First-principles data

We ran r²SCAN on B2NP (P-4m2) and found that its lattice parameter a is 2.904 Å, its c-axis lattice parameter is 8.164 Å, its mass per unit volume is 3.213 g/cm^3, its ⟨dNN⟩ is 1.751 Å, its minimum first-shell coordination distance d_min of N is 1.675 Å and its first-shell N bond distance (max.) is 1.690 Å.

When Hf2Mo (Cmcm) (-1% uniaxial strain along [010]) is calculated with r²SCAN, the lattice parameter a is 3.395 Å, the unit-cell parameter b is 14.08 Å, the c-axis lattice parameter is 4.940 Å, the mass per unit volume is 12.74 g/cm^3, the ⟨dNN⟩ is 2.716 Å and the minimum first-shell coordination distance d_min of Mo is 2.698 Å.

When Si3Ge2Sn (P3m1) (-0.8% [0001] uniaxial strain) is calculated with HSE06, the lattice parameter a is 4.026 Å, the c-axis lattice parameter is 9.840 Å, the mass per unit volume is 4.186 g/cm^3, the ⟨dNN⟩ is 2.420 Å, the minimum first-shell coordination distance d_min of Si is 2.372 Å and the first-shell Si bond distance (max.) is 2.581 Å.

We ran PBEsol on BaAg2Ge2 (I4/mmm) and found that its lattice parameter a is 4.569 Å, its c-axis lattice parameter is 10.59 Å, its mass per unit volume is 7.486 g/cm^3 and its ⟨dNN⟩ is 2.772 Å. As measured, it has a = 4.58, c = 10.69 Å (ThCr2Si2 type).

We ran r²SCAN on Cs2PdF6 (P-3m1) (at 5 GPa) and found that its lattice parameter a is 5.995 Å, its c-axis lattice parameter is 4.689 Å, its mass per unit volume is 5.532 g/cm^3, its ⟨dNN⟩ is 2.140 Å, its minimum first-shell coordination distance d_min of F is 1.913 Å and its first-shell F bond distance (max.) is 1.913 Å.

When Ga2Te5 (I4/m) (+1.2% biaxial strain in the (001) plane) is calculated with r²SCAN, the lattice parameter a is 8.240 Å, the c-axis lattice parameter is 6.896 Å, the mass per unit volume is 5.514 g/cm^3, the ⟨dNN⟩ is 2.709 Å, the minimum first-shell coordination distance d_min of Ga is 2.653 Å and the first-shell Ga bond distance (max.) is 2.653 Å. When unstrained Ga2Te5 (tetragonal, I4/m) is measured, a = 7.913, c = 6.848 Å and the density is 5.85 g/cm³.

When L12 AuNi3 is calculated with r²SCAN, the lattice parameter a is 3.663 Å, the mass per unit volume is 12.60 g/cm^3 and the ⟨dNN⟩ is 2.590 Å.

When BeGeN2 (I-42d) (+1.6% biaxial strain parallel to (001)) is calculated with r²SCAN, the lattice parameter a is 4.249 Å, the c-axis lattice parameter is 8.332 Å, the mass per unit volume is 4.841 g/cm^3, the ⟨dNN⟩ is 1.809 Å, the minimum first-shell coordination distance d_min of N is 1.789 Å and the first-shell N bond distance (max.) is 1.869 Å.

When Ni3C (R-3c) (+2% uniaxial strain along [11-20]) is calculated with r²SCAN, the lattice parameter a is 4.544 Å, the c-axis lattice parameter is 12.74 Å, the mass per unit volume is 8.108 g/cm^3, the ⟨dNN⟩ is 1.865 Å, the minimum first-shell coordination distance d_min of Ni is 1.864 Å and the first-shell Ni bond distance (max.) is 1.877 Å. In experiments on unstrained Ni3C (rhombohedral, R-3c), a = 4.553, c = 12.92 Å (hexagonal axes). In experiments on unstrained Ni3C (trigonal, R-3c), the density is 7.957 g/cm³.

We ran r²SCAN on NaYRuH6 (F-43m) and found that its lattice parameter a is 6.994 Å, its mass per unit volume is 4.253 g/cm^3, its ⟨dNN⟩ is 1.869 Å, its minimum first-shell coordination distance d_min of Na is 2.473 Å and its first-shell Na bond distance (max.) is 2.473 Å.

When C54 titanium digermanide is calculated with r²SCAN, the lattice parameter a is 5.045 Å, the unit-cell parameter b is 8.626 Å, the c-axis lattice parameter is 8.732 Å, the mass per unit volume is 6.752 g/cm^3, the ⟨dNN⟩ is 2.617 Å and the minimum first-shell coordination distance d_min of Ge is 2.617 Å. Experiment gives TiGe2 (Fddd) a = 8.611, b = 5.031, c = 8.789 Å (powder XRD, on the paper's own axes) and a density of 6.69 g/cm³ (TiSi2 type, X-ray).

When MgRuO4F (C2/m) is calculated with r²SCAN, the lattice parameter a is 8.317 Å, the unit-cell parameter b is 7.076 Å, the c-axis lattice parameter is 8.066 Å, the mass per unit volume is 3.295 g/cm^3, the ⟨dNN⟩ is 1.774 Å and the interaxial angle β in the conventional cell is 117.8 degrees.